{"formula": "bismuth tungstate", "sg": "No. 41", "case": "P = 8 GPa", "xc": "HSE06", "computed smallest direct gap [eV]": 2.774}
{"formula": "B2 C1 Te1", "sg": "No. 122", "case": "P = 5 GPa", "xc": "GLLB-SC", "computed smallest direct gap [eV]": 0.663}
{"formula": "Be1 C1 N2", "sg": "No. 119", "case": "P = 5 GPa", "xc": "PBE0-1/3", "computed smallest direct gap [eV]": 6.886}
{"formula": "O5 Pb1 Ti2", "sg": "No. 59", "case": "P = 3 GPa", "xc": "GW (G₀W₀@PBE)", "computed smallest direct gap [eV]": 4.081}
{"formula": "Ag1 I5 Na4", "sg": "No. 71", "xc": "DD-RSH-CAM", "computed smallest direct gap [eV]": 4.886}
{"formula": "O3 Sr2 Zn1", "sg": "No. 71", "xc": "GW (G₀W₀@r2SCAN)", "computed smallest direct gap [eV]": 4.040}
{"formula": "magnesium germanium nitride", "sg": "No. 160", "experimental value": "MgGeN2 (Pna21): band gap 4.28 eV (film, optical transmittance)", "xc": "optB88-vdW", "computed smallest direct gap [eV]": 0.261}
{"formula": "Ac1 Hg1 I1 O6", "sg": "No. 149", "case": "under biaxial strain of +3% in the (10-10) plane, other dimensions fixed", "xc": "DD-RSH-CAM", "computed smallest direct gap [eV]": 4.464}
{"formula": "calcium triphosphide", "sg": "No. 12", "case": "same cell size and shape as BaP3", "xc": "LDA", "computed smallest direct gap [eV]": 0.885}
{"formula": "N4 W1 Y2", "sg": "No. 70", "case": "same cell size and shape as La2WN4", "xc": "HSE06", "computed smallest direct gap [eV]": 2.312}
{"formula": "Al1 In2 N5 Y2", "sg": "No. 166", "xc": "HISS", "computed smallest direct gap [eV]": 3.430}
{"formula": "Ag2 Ge1 Hg1 S2 Te2", "sg": "No. 5", "case": "uniaxial [010] strain of -4.5%", "xc": "mBJ", "computed smallest direct gap [eV]": 0.668}
{"formula": "lithium phosphate", "sg": "No. 164", "experimental value": "Li3PO4 (γ, Pnma): band gap 8.0 eV (single crystal)", "xc": "HSE06+D3(BJ)", "computed smallest direct gap [eV]": 7.569}
{"formula": "alpha-zinc diphosphide", "sg": "No. 96", "case": "under +1.5% shear between [001] and [100]", "experimental value": "unstrained ZnP2 (P41212): smallest direct gap 2.46 eV (optical spectra)", "xc": "DD-r2SCANH", "computed smallest direct gap [eV]": 2.358}
{"formula": "O6 Rb2 Sn1 Te1", "sg": "No. 146", "xc": "HSE06", "computed smallest direct gap [eV]": 4.365}
{"formula": "Al2 Ga1 In2 N5", "sg": "No. 160", "case": "uniaxial [1-100] strain of +2%, laterally clamped", "xc": "DD-r2SCANH", "computed smallest direct gap [eV]": 2.258}
{"formula": "Ge1 Sb2 Se4", "sg": "No. 166", "case": "uniaxial [0001] strain of -0.75%", "xc": "rev-vdW-DF2", "remark": "doubtful: the gap is so narrow that the bands may be crossed or inverted", "computed smallest direct gap [eV]": 0.096}
{"formula": "Br1 Cl1 Ge1", "sg": "No. 31", "xc": "r2SCAN+rVV10", "computed smallest direct gap [eV]": 2.432}
{"formula": "scandium iodide", "sg": "No. 148", "case": "-1.5% equibiaxial strain in (0001)", "xc": "DD-RSH-CAM", "computed smallest direct gap [eV]": 4.016}
{"formula": "Co1 I3", "sg": "No. 148", "case": "P = 1.5 GPa", "xc": "OFR2", "computed smallest direct gap [eV]": 0.878}
{"formula": "C1 Ge1 Si2", "sg": "No. 122", "xc": "LDA", "computed smallest direct gap [eV]": 0.428}
{"formula": "Ag3 K1 Se4 Zr1", "sg": "No. 215", "case": "uniaxial [110] strain of -0.8%", "xc": "HISS", "computed smallest direct gap [eV]": 3.211, "elastic strain energy [meV atom⁻¹]": 0.072, "σ_uniaxial (tensile > 0) [GPa]": -0.093}
{"formula": "tin carbide", "sg": "No. 136", "case": "uniaxial [001] strain of +1%", "xc": "r2SCANh", "computed smallest direct gap [eV]": 1.730}
{"formula": "K2 Li2 Se4 Zr1", "sg": "No. 12", "xc": "HSE12", "computed smallest direct gap [eV]": 1.982}
{"formula": "Cl6 Na2 Pb1 Sn1", "sg": "No. 146", "xc": "LDA", "computed smallest direct gap [eV]": 3.309}
{"formula": "hafnium diselenide", "sg": "No. 166", "case": "P = 0.5 GPa", "experimental value": "HfSe2 (1T, P-3m1) at ambient pressure: smallest direct gap 2.02 eV (reflectivity)", "xc": "HSE06+D3(BJ)", "computed smallest direct gap [eV]": 2.194}
{"formula": "alpha-NSe", "xc": "LDA", "computed smallest direct gap [eV]": 1.626}
{"formula": "Cd1 S3 Se1 Zn3", "sg": "No. 156", "xc": "r2SCAN", "computed smallest direct gap [eV]": 1.883}
{"formula": "Cl6 N1 O2 P1", "sg": "No. 12", "xc": "r2SCAN+D3(BJ)", "computed smallest direct gap [eV]": 1.342}
{"formula": "Cd1 Ga1 Li1 Te3", "sg": "No. 8", "xc": "PBEsol", "computed smallest direct gap [eV]": 0.807}
{"formula": "Ag3CuCl4", "sg": "I-42m", "case": "+2.4% biaxial strain in the (100) plane", "xc": "PBEsol", "computed smallest direct gap [eV]": 0.398}
{"formula": "BaY2O4", "sg": "Fd-3m", "experimental value": "BaY2O4 (orthorhombic, Pnma): Young's modulus 108 GPa", "xc": "HISS+SOC", "computed smallest direct gap [eV]": 5.983, "hole conductivity effective mass (directional harmonic mean) [m0]": 1.306, "Voigt–Reuss–Hill shear modulus [GPa]": 38.10, "E_Hill [GPa]": 103.2, "polycrystalline Poisson's ratio ν (Hill average)": 0.354, "longitudinal sound velocity vl (polycrystalline) [km/s]": 5.709}